{"compound": "W2GeSi", "space_group": "P-6m2", "method": "GGA-PBE", "V/N [Å³ per atom]": 15.6}
{"compound": "hawleyite (cadmium sulfide)", "method": "DFT-LDA", "V/N [Å³ per atom]": 24.1, "experiment": "volume = 24.81 Å³/atom (diffraction)"}
{"compound": "wurtzite GaN", "space_group": "P63mc", "method": "GFN1-xTB (tight binding)", "V/N [Å³ per atom]": 13.0, "experiment": "volume = 11.52 Å³/atom (diffraction)"}
{"compound": "face-centered cubic zirconium", "method": "GGA-PBEsol", "V/N [Å³ per atom]": 22.2, "experiment": "Zr (Im-3m): volume = 23.72 Å³/atom (diffraction)"}
{"compound": "carbon (C)", "space_group": "R-3m, No. 166", "method": "rev-vdW-DF2", "V/N [Å³ per atom]": 8.9, "experiment": "C (Fd-3m): volume = 5.67 Å³/atom (293 K, diffraction)"}
{"compound": "iridium (Ir)", "system": "at 2.5 GPa", "method": "GFN1-xTB (tight binding)", "V/N [Å³ per atom]": 15.1, "experiment": "Ir (Fm-3m) at ambient pressure: volume = 14.15 Å³/atom (diffraction)"}
{"compound": "cubic perovskite cesium cadmium fluoride", "space_group": "Pm-3m, No. 221", "system": "-1% biaxial strain in the (001) plane", "method": "rSCAN", "V/N [Å³ per atom]": 17.5}
{"compound": "TaRhAl2", "space_group": "P4/mmm, No. 123", "method": "PW91", "V/N [Å³ per atom]": 15.4}
{"compound": "NaLi3Br4", "space_group": "Pm-3m, No. 221", "method": "GGA-PBEsol", "V/N [Å³ per atom]": 21.6}
{"compound": "NiAs-type PtSn", "system": "at 2 GPa", "method": "GGA-PBEsol", "V/N [Å³ per atom]": 19.8, "experiment": "PtSn (P63/mmc) at ambient pressure: volume = 19.91 Å³/atom (diffraction)"}
{"compound": "AlB2-type niobium diboride", "space_group": "P6/mmm, No. 191", "system": "at 4 GPa", "method": "GGA-PBE", "V/N [Å³ per atom]": 9.1}
{"compound": "TiRhNiAl", "space_group": "P4mm, No. 99", "method": "GGA-PBE", "V/N [Å³ per atom]": 13.7}
{"compound": "lithium calcium silicate (Li2CaSiO4)", "space_group": "I-42m, No. 121", "method": "GGA-PBEsol", "V/N [Å³ per atom]": 10.2, "experiment": "volume = 10.33 Å³/atom (diffraction)"}
{"compound": "silver (Ag)", "system": "at 9 GPa", "method": "r²SCAN", "V/N [Å³ per atom]": 16.1, "experiment": "Ag (Fm-3m) at ambient pressure: volume = 17.06 Å³/atom (diffraction)"}
{"compound": "Cu3Au-type NbIr3", "method": "GGA-PBEsol", "V/N [Å³ per atom]": 14.6, "experiment": "volume = 14.72 Å³/atom (diffraction)"}
{"compound": "tetragonal calcium carbide", "method": "DFT-LDA", "V/N [Å³ per atom]": 14.8, "experiment": "CaC2 (P-1): volume = 16.32 Å³/atom (diffraction)"}
{"compound": "B1 lithium chloride", "method": "r²SCAN", "V/N [Å³ per atom]": 16.5, "experiment": "volume = 17.00 Å³/atom (diffraction)"}
{"compound": "Sr3MgO4", "space_group": "Pm-3m", "method": "PET-OMAD-S+D3(BJ) (machine-learned potential)", "V/N [Å³ per atom]": 15.0}
{"compound": "cristobalite-like boron phosphate", "method": "GGA-PBEsol", "V/N [Å³ per atom]": 10.7, "experiment": "volume = 10.38 Å³/atom (diffraction)"}
{"compound": "molybdenum (Mo)", "system": "at 5 GPa", "method": "r²SCAN", "V/N [Å³ per atom]": 15.4, "experiment": "Mo (Im-3m) at ambient pressure: volume = 15.59 Å³/atom (diffraction)"}
{"compound": "AgCuAl", "space_group": "F-43m, No. 216", "method": "GGA-PBEsol", "V/N [Å³ per atom]": 16.5}
{"compound": "MgZnO2", "space_group": "R3m, No. 160", "method": "DFT-LDA", "V/N [Å³ per atom]": 11.6}
{"compound": "hcp Zn", "space_group": "P63/mmc", "system": "+1.5% biaxial strain in the (11-20) plane", "method": "PET-MAD-S 1.6 (machine-learned potential)", "remark": "doubtful: it relaxed to a cell whose proportions differ from the given one's by over 8%", "V/N [Å³ per atom]": 15.5, "experiment": "unstrained Zn (P63/mmc): volume = 15.21 Å³/atom (diffraction)"}
{"compound": "MgPb3S4", "space_group": "Pm-3m, No. 221", "method": "DFT-LDA", "V/N [Å³ per atom]": 23.1}